Simulation summary

## Si$_2$GeSn(11$\bar{2}$0) (P3m1), d$_{slab}$ = 4.1 Å, hydrogen termination
PBEsol results
slab thickness between the outermost non-H nuclei: 2.104 Å
shortest distance between non-H atoms: 2.352 Å

## YIrCoSi$_2$ (I$\bar{4}$m2), neutral H at an interstitial site, 25 atoms per supercell, pure elements as reference
PBE results
energy of formation: 0.26 eV

## In$_2$SeS (P$\bar{3}$m1), isolated sheet, 1 monolayer
revPBE+D3(BJ) results
remark: doubtful
E$_{vac}$ − E$_{CBM}$: 4.18 eV

## scandium oxide (R$\bar{3}$c)
r²SCAN results
calculated max. energy gap near E$_F$: 4.753 eV
calculated energy separation between the highest filled and lowest empty states: 4.753 eV
expt.: Sc2O3 (Ia-3): band gap 6.0 eV (approximate)

## rock-salt LiCl (Fm-3m), (110) surface, 8.9 Å film
PBEsol results
ionization potential (IP): 6.60 eV

## TiTaMo$_4$ (Amm2), Hf on the Ti site, sublattice concentration 1/6
PBE results
cell length a: 4.497 Å
lattice parameter b: 3.198 Å
c: 13.59 Å
average distance from the dopant site to its 14 nearest neighbors: 2.975 Å
volume change per atom: 0.791 %

## bismuth oxyselenide(101) (I4/mmm), 3.7 Å slab
HSE06@PBE results
calculated E$_g$: 2.42 eV

## Ga$_3$AsSb$_2$(110) (Cmc2$_1$), 4.1 Å slab
r²SCAN results
remark: doubtful: it includes the strain energy of another functional's geometry
surface formation energy: 0.44 J/m^2

## Ga$_3$AlS$_6$(010) (Cm), 5.5 Å slab
PBE+D3 results
remark: doubtful: the cells may differ in a second way, such as a distortion that only some of them made, so their differences needn't come from the stated change
ionization potential (IP): 5.65 eV

## La$_3$Si$_2$ (P4/mbm), In on the Si site, sublattice concentration 1/12
LDA results
substitutional energy: 0.72 eV

## SnBiSbTe$_4$, neutral Sb vacancy defect in a sheet, supercell of 28 atoms
PBE results
remark: doubtful: the moment doesn't fit the electron count, so bands are partly filled on this k-mesh
calculated max. energy gap near E$_F$: 0.600 eV
calculated energy separation between the highest filled and lowest empty states: 0.000 eV

## TaNbS$_2$Te$_2$ (P$\bar{6}$m2)
PBE+D3(BJ) results
remark: doubtful
density of states within about 0.4 eV of the Fermi energy: 0.802 states/eV per atom

## Pt$_5$Rh$_3$ (I4/mmm), neutral O at an interstitial site, supercell of 32 atoms, under platinum-rich conditions
r²SCAN results
energy of formation: 1.16 eV

## FePdPb$_4$ (I422)
PET-OMat-S (machine-learned potential) results
ΔH$_f$: 0.09 eV/atom

## tetragonal rutile tin dioxide(001), 8.1 Å slab
r²SCAN results
E$_{vac}$ − E$_{CBM}$: 5.90 eV
expt.: SnO2 (rutile, P42/mnm): electron affinity 4.5 eV (approximate, from conduction band minimum versus vacuum)

## FeOCl (Pmmn)
rev-vdW-DF2 results
remark: not the ground state
cell length a: 3.256 Å
lattice parameter b: 3.726 Å
c: 7.765 Å
mass density: 3.782 g/cm^3
average nearest-neighbor distance: 2.046 Å
mean interlayer distance: 7.766 Å
expt.: a = 3.302, b = 3.78, c = 7.917 Å (diffraction, on the paper's own axes), density 3.606 g/cm³ (single crystal, X-ray density)

## ZrCuSi$_2$(100) (P4/nmm), 7.4 Å slab
PBE results
remark: doubtful: it includes the strain energy of another functional's geometry
surface formation energy: 1.89 J/m^2

## TaCrAlC (P$\bar{3}$m1), Ti on the Ta site, Ti doping level: 25%
PBEsol results
remark: doubtful: the average over energy may be far from the value at the Fermi level itself, and can even change the other way
density of states within about 0.4 eV of the Fermi energy: 0.566 states/eV per atom

## LiMg (Amm2), neutral Mg vacancy defect, -1.5% biaxial strain in the (10$\bar{1}$0) plane, 32-atom supercell
PBE+D3(BJ) results
density of states within about 0.4 eV of the Fermi energy: 0.447 states/eV per atom

## Lu3Pt3InSn2 (Amm2)
LAK results
density of states within about 0.4 eV of the Fermi energy: 0.377 states/eV per atom

## GeC3 (P-4m2)
PBE results
V/N: 8.7 Å3/atom

## ZrTiSi$_2$(010) (Pmc2$_1$), 5.1 Å slab
r²SCAN results
work function: 3.94 eV

## α-quartz germanium dioxide(0001) (P3$_2$21), 7.6 Å slab
r²SCAN results
remark: doubtful: it includes the strain energy of another functional's geometry
surface formation energy: 1.00 J/m^2

## SnPbGe2Se4 (Pm)
HSE06 results
calculated E$_g$: 1.06 eV